Calculated properties

Compound, Space group, System, Method, Remark, Result, experimental value
CoAgCu3, Imm2, "(010) surface, 5.4 Å film", DFT-PBEsol, -, density of states within about 0.2 eV of the Fermi level 0.898 states/eV per atom; spin polarisation near the Fermi level -63.17 %; largest spin moment on one atom 1.842 μB, -
WMoS₂Se₂, Pm, "2D form, 1 layer", HSE06@PBE, -, electron affinity 3.5 eV, -
cubic NiO(110) surface, -, 4.5 Å film, optB86b-vdW, not the ground state; doubtful, density of states within about 0.2 eV of the Fermi level 0.643 states/eV per atom; largest spin moment on one atom 0.217 μB, -
KPb₂, Fd-3m, -, DFT (LDA), doubtful, density of states within about 0.4 eV of the Fermi level 0.656 states/eV per atom, -
Pb₃STe₂, I4/mmm, -, DFT (LDA), -, calculated smallest direct gap 0.227 eV, -
Ga₂AlAs₃(11-20) surface, P3m1, 4.1 Å film, DFT-PBE, -, electron affinity 3.6 eV, -
alpha-V2O5, Pmmn, "sheet, 2 layers", HSEsol, -, calculated band gap 3.4 eV, "bulk V2O5 (Pmmn): optical gap 2.31 eV (powder, diffuse reflectance)"
MnPtSb, F-43m, "neutral Pt-on-Sb antisite, 24-atom cell", optB88-vdW, -, density of states within about 0.4 eV of the Fermi level 0.438 states/eV per atom; spin polarisation near the Fermi level 12.18 %; net spin moment of the cell 32.11 μB; largest spin moment on one atom 3.840 μB, -